First-principles data

r2SCAN predicts that hexagonal AlIrSc in No. 189 has a volume per atom of 17.1 A^3/atom.
r2SCAN+rVV10 predicts that monoclinic Bi₄ZrScY₂ in No. 10 has a volume per atom of 28.7 A^3/atom.
r2SCAN+rVV10 predicts that orthorhombic GaSrK₂Br₅ in No. 36 has a volume per atom of 35.1 A^3/atom.
r2SCAN predicts that MnGeO in P1 has a volume per atom of 14.9 A^3/atom.
r2SCAN predicts that monoclinic InLa₂N₃ in No. 15 has a volume per atom of 17.4 A^3/atom.
r2SCAN+rVV10 gives monoclinic PaLaLi₂Te₄ in No. 10 a volume per atom of 30.1 A^3/atom.
r2SCAN predicts that Ti4AlSi7 in I-4m2 has a volume per atom of 14.3 A^3/atom.
r2SCAN+rVV10 predicts that triclinic C₁₄H₂₆CoO₆ in No. 2 has a volume per atom of 8.1 A^3/atom. As measured, it has a volume of 8.88 Å³/atom (298 K, diffraction).
r2SCAN predicts that hexagonal SnV₄C₂S in No. 187 has a volume per atom of 12.4 A^3/atom.
r2SCAN+rVV10 predicts that tetragonal ScSrAs in No. 139 has a volume per atom of 25.9 A^3/atom.
r2SCAN gives monoclinic AgTl₂F₈ in No. 12 a volume per atom of 14.6 A^3/atom.
r2SCAN gives cubic NbGdBa₂O₆ in No. 225 a volume per atom of 15.5 A^3/atom. Experiment gives NbGdBa2O6 (I4/m) a volume of 15.33 Å³/atom (diffraction).